{"formula": "Ir3 Ti1", "sg": "P63/mmc", "xc": "PBEsol", "V/N [Å³/atom]": 14.1, "measured": "Ir3 Ti1 (Pm-3m): volume = 14.36 Å³/atom (diffraction)"}
{"formula": "Co3 Ge1 Ni3 Si5", "sg": "Pmm2", "xc": "r²SCAN", "V/N [Å³/atom]": 11.4}
{"formula": "C2 Mo1 V1", "sg": "P-3m1", "xc": "PET-OMat-S (machine-learned potential)", "V/N [Å³/atom]": 9.9}
{"formula": "Ag1 C2 Na1", "sg": "P4/mmm", "xc": "PET-OMAD-S (machine-learned potential)", "V/N [Å³/atom]": 18.2}
{"formula": "tin dioxide (SnO2)", "sg": "P-3m1", "xc": "CHGNet 0.3.0+D3(BJ) (machine-learned potential)", "V/N [Å³/atom]": 13.6, "measured": "SnO2 (P42/mnm): volume = 11.91 Å³/atom (diffraction)"}
{"formula": "nickel monosilicide (NiSi)", "sg": "C2/m", "xc": "r²SCAN", "V/N [Å³/atom]": 12.0, "measured": "NiSi (Pnma): volume = 12.15 Å³/atom (diffraction)"}
{"formula": "Au2 In1 Mg4", "sg": "R-3m", "xc": "MACE-MPA-0 (machine-learned potential)", "V/N [Å³/atom]": 20.8}
{"formula": "Sc8 Se5 Te7", "sg": "P1", "xc": "MACE-MPA-0 (machine-learned potential)", "V/N [Å³/atom]": 28.1}
{"formula": "Ge3 Si4 Sn1", "sg": "Cm", "xc": "PBEsol", "V/N [Å³/atom]": 22.7}
{"formula": "K2Na2SeTe", "sg": "P4mm", "xc": "PET-OMat-S (machine-learned potential)", "V/N [Å³/atom]": 32.8}
{"formula": "Mo4 Nb5 W1", "sg": "P4/mmm", "xc": "r2SCAN+SOC", "V/N [Å³/atom]": 16.7}
{"formula": "Al8 Co5 Pt1", "sg": "P2/m", "xc": "r²SCAN", "V/N [Å³/atom]": 13.1}
{"formula": "Al4 B4 Ni1 Os1", "sg": "P4/m", "xc": "PBEsol", "V/N [Å³/atom]": 10.1}
{"formula": "Cu2 Pt3 Ti1", "sg": "P2/m", "xc": "HSE06", "V/N [Å³/atom]": 14.0}
{"formula": "Bi3 Sb4 Sc1 Se6 Te6", "sg": "Pm", "xc": "HSE06+D3", "V/N [Å³/atom]": 30.2}
{"formula": "In3AlN3P", "sg": "Cm", "xc": "r²SCAN", "V/N [Å³/atom]": 16.2}
{"formula": "Br1 H3 S1", "sg": "R3m", "xc": "HSE06+D3", "V/N [Å³/atom]": 15.8}
{"formula": "Co2Zr3Ge4", "sg": "C2/m", "xc": "PET-OMat-S (machine-learned potential)", "V/N [Å³/atom]": 16.6}
{"formula": "Fr2 I4 Sn1", "sg": "I4/mmm", "xc": "HSE06", "V/N [Å³/atom]": 54.8}
{"formula": "Cd3 Hg1 S2 Se2", "sg": "R3m", "xc": "r²SCAN", "V/N [Å³/atom]": 27.2}
{"formula": "Pd1 Rb2 Se2", "sg": "Immm", "xc": "MACE-MPA-0 (machine-learned potential)", "V/N [Å³/atom]": 30.6}
{"formula": "SrMnSi", "sg": "P4/nmm", "xc": "PET-OMat-S (machine-learned potential)", "remark": "doubtful: it relaxed to a cell whose proportions differ from the given one's by over 8%", "V/N [Å³/atom]": 23.4}
{"formula": "Cd1 Hg3 S1 Te3", "sg": "Pmm2", "xc": "SevenNet-0 (machine-learned potential)", "V/N [Å³/atom]": 34.1}
{"formula": "Mo2Ru4CuAl", "sg": "R-3m", "xc": "r²SCAN", "V/N [Å³/atom]": 13.9}
{"formula": "InGaO3", "sg": "P61", "xc": "MACE-MPA-0 (machine-learned potential)", "V/N [Å³/atom]": 16.6, "measured": "InGaO3 (P63/mmc): volume = 11.42 Å³/atom (diffraction)"}
{"formula": "InAl3P2Sb2", "sg": "P3m1", "xc": "SevenNet-l3i5 (machine-learned potential)", "V/N [Å³/atom]": 26.7}
{"formula": "Ba2 Hg1 P1 Sb1", "sg": "P21/m", "xc": "r²SCAN", "V/N [Å³/atom]": 36.0}
{"formula": "Al1 Ga4 P1 Sb4", "sg": "Imm2", "xc": "PBEsol", "V/N [Å³/atom]": 26.8}
{"formula": "LaZnAl", "sg": "C2/m", "xc": "r²SCAN", "V/N [Å³/atom]": 23.1}
{"formula": "AgGaP2S6", "sg": "C2", "xc": "rev-vdW-DF2", "V/N [Å³/atom]": 20.5}
{"formula": "F6 Pd1 Sr1", "sg": "R-3m", "xc": "r²SCAN", "V/N [Å³/atom]": 13.1}
{"formula": "Mg3 Zr4", "sg": "P63/m", "xc": "PBEsol", "V/N [Å³/atom]": 22.0}